Q: What does PET-OMAD-S (machine-learned potential) give for Sn$_{3}$ZnAu$_{3}$ [R$\bar{3}$, rhombohedral]?
A: The elastic constant C44 is 11.42 GPa, the Poisson's ratio (Hill average) is 0.416, the longitudinal speed of sound in a polycrystal is 2.531 km/s, the transverse speed of sound in a polycrystal is 0.962 km/s and the elastic Debye temperature is 115.8 K.

Q: What does PET-MAD-S 1.6 (machine-learned potential) give for a neutral vanadium-on-Au antisite defect in Au$_{2}$VNb$_{2}$ [I4/mmm, tetragonal] (25-atom supercell, referenced to the pure elements)?
A: The formation energy is 1.00 eV.

Task: estimate the PBEsol result for TlCsTeSe$_{2}$ [C2/m, monoclinic].
Answer: formation energy -0.52 eV/atom

Task: estimate the HSE06 result for the (001) surface of FeTi2O5 [Cmcm] (10.0 Å film).
Answer: calculated band gap 2.11 eV

Q: What does MS-B86bl give for a (110)-oriented Zn$_{2}$AuZr surface [F$\bar{4}$3m, cubic] (d$_{slab}$ = 11.4 Å) (remark: doubtful: it includes the strain energy of another functional's geometry)?
A: The surface energy is 1.24 J/m2.

Experimentally, Tm (P63/mmc) has a volume of 30.27 Å³/atom (diffraction).
Task: estimate the PBEsol result for face-centered cubic Tm.
Answer: volume 31.5 Å³/atom

Q: What does r²SCAN+SOC give for a (10$\bar{1}$0)-oriented MoNbSi surface [P$\bar{6}$2m, hexagonal] (d$_{slab}$ = 11.9 Å)?
A: The surface energy is 2.83 J/m2.

Task: estimate the PBEsol result for a film, in (010) orientation, of AuPdCa$_{2}$ (thickness: approx. 9 Å, indexing: ordered cell, substitution: Zn for outermost Au).
Answer: density of states within about 0.2 eV of the Fermi level 0.505 states/eV per atom